Calculated properties

monoclinic Ta3SBr7 in Cm
functional: an optimally tuned hybrid (PBE-based, with a spin-orbit correction)
calculated Eg^dir − Eg (optimally tuned hybrid): 0.02 eV

rhombohedral silver gold sulfide Ag3AuS2 in R-3m
functional: r²SCAN+rVV10
mean atomic volume: 25 Å3/atom
experiment: Ag3AuS2 (P4132): volume 19.13 Å³/atom (diffraction)

orthorhombic barium iron oxide Ba2FeO3 in Immm
functional: r²SCAN+U
calculated bandgap: 1.2 eV

orthorhombic cesium zinc gallium sulfide CsZnGaS3 in P2221
functional: DFT (r2SCAN)
calculated bandgap: 2.4 eV